Simulation summary

Be2Zn3S5 (R3m, rhombohedral) by DFT (r2SCAN) => mean atomic volume 18 A^3/atom
YGeTaO6 (P-31c, trigonal) by DFT (r2SCAN) (remark: doubtful) => hole conductivity effective mass (directional harmonic mean) 2.409 m_e
CaIrNi (Imma) by DFT (r2SCAN) => mean atomic volume 16 A^3/atom
CaPdPO6 (P312, trigonal), on the lattice of BaPdPO6 by DFT-PBEsol => single-crystal elastic constant C44 5.39 GPa, ν_VRH 0.293
TiCu6Al5 (Cmmm, orthorhombic) by DFT (r2SCAN) => E_f -0.2 eV/atom
In2Al4As3P3 (P3m1, trigonal) by PET-OMAD-S+D3(BJ) (machine-learned potential) => single-crystal elastic constant C44 28.00 GPa, ν_VRH 0.306, Vickers hardness H_V from an empirical formula 4.960 GPa, isotropic aggregate V_P 5.409 km s⁻¹, transverse sound velocity v_t of the polycrystalline aggregate 2.862 km s⁻¹, Debye temperature Θ_D from the average sound velocity 336.8 K
Zn7S3Se4 (Imm2, orthorhombic) by DFT (r2SCAN) => hole conductivity effective mass (directional harmonic mean) 0.369 m_e
Mn5CoNi (R3m, rhombohedral), +1% biaxial strain in the (0001) plane by r2SCAN+rVV10 => calculated energy gap 0.0 eV
In2ZnN (Cmcm, orthorhombic), -3% uniaxial strain along [100] by DFT-PBEsol => density of states within about 0.2 eV of the Fermi energy 0.218 states/eV per atom, energy relative to the unstrained structure 6.433 meV/atom, uniaxial stress (tension positive) -4.131 GPa
Nb3VRh4 (I4/mmm, tetragonal) by hybrid DFT (HSE06) => calculated energy gap 0.0 eV
InGe (F-43m, cubic) by WC => density of states within about 0.2 eV of the Fermi energy 0.675 states/eV per atom, average Fermi velocity 6.907 10⁵ m/s
NiAs-type ScTe (P63/mmc), -2.4% uniaxial strain along [11-20] by MS1 => density of states within about 0.2 eV of the Fermi energy 0.736 states/eV per atom, average Fermi velocity 3.365 10⁵ m/s, uniaxial stress (tension positive) -1.490 GPa
SrB2O4 (Cccm, orthorhombic), on the lattice of CaB2O4 by r2SCAN-L => threshold energy for strong absorption (10 per micrometer) 8.970 eV, reflectance R at λ = 589 nm 7.308 %, refractive index at 589 nm 1.741, imaginary part of the refractive index at 589 nm 0.000, refractive index at 193 nm 1.911, imaginary part of the refractive index at 193 nm 0.055; vs measured: unstrained SrB2O4 (Pbcn): refractive index = 1.65 (powder, at 589 nm, middle principal value, grain immersion)
CuIn5 (Cmmm) by optB88-vdW (remark: doubtful: it includes the strain energy of another functional's geometry) => E_f 0.2 eV/atom
Au3Al (I4/mmm) by PET-OMAD-S (machine-learned potential) => E_f -0.2 eV/atom
Ag2PbS3 (Cmc2_1, orthorhombic) by DFT-PBEsol => E_f -0.1 eV/atom